Within DFT (PBE), MnTaO4 (space group C2/m, No. 12) is found to have a volume of 13.1 Å^3/atom.
La3Y3Ta2O14 (space group Pm, No. 6) was studied in r2SCAN meta-GGA, where its volume equals 14.0 Å^3/atom.
TiO2(B) (space group C2/m) was studied in DFT-LDA, where its volume equals 11.5 Å^3/atom. In the lab, TiO2 (P42/mnm) shows a volume of 10.41 Å³/atom (diffraction).
AlGa3Sb4 (space group P-43m) was studied in DFT (PBE), where its volume equals 29.9 Å^3/atom.
Within SevenNet-l3i5+D3(BJ) (machine-learned potential), Sn3S2Se4 (space group Cm) is found to have a volume of 25.1 Å^3/atom.
Na3LiH4 (space group Pm-3m) was studied in PET-MAD-S 1.6+D3(BJ) (machine-learned potential), where its volume equals 11.9 Å^3/atom.
Within DFT (PBE), ordered MgSn0.75Si0.25N2 (space group P3m1, No. 156) is found to have a volume of 13.5 Å^3/atom.
Within MACE-MPA-0 (machine-learned potential), CaBi2 (space group Cmcm, No. 63) is found to have a volume of 32.0 Å^3/atom. Experiment gives it a volume of 30.82 Å³/atom (diffraction).
Within MACE-MPA-0 (machine-learned potential), MoW2O9 (space group P-3m1, No. 164) is found to have a volume of 14.4 Å^3/atom.
Y4P3S (space group Pm-3m, No. 221) was studied in DFT-LDA, where its volume equals 21.0 Å^3/atom.
Within SevenNet-l3i5 (machine-learned potential), Ru2CoNiAl2 (space group P2/m, No. 10) is found to have a volume of 12.6 Å^3/atom.
ordered TiSn0.5Ge0.5O4 (space group Immm, No. 71) was studied in rigid-ion Morse (force field), where its volume equals 10.6 Å^3/atom.
Within DFT (PBEsol), NaLi3S6 (space group Cm) is found to have a volume of 19.0 Å^3/atom.
Within DFT (PBEsol), SrVN2 (space group P2_1/c, No. 14) is found to have a volume of 14.5 Å^3/atom.
ordered Ga0.5Al0.5Sb0.25As0.75 (space group Pm, No. 6) was studied in DFT (PBE), where its volume equals 25.1 Å^3/atom.
Within PET-MAD-S 1.6 (machine-learned potential), Mg3Al2S6 (space group Pnnm, No. 58) is found to have a volume of 20.4 Å^3/atom.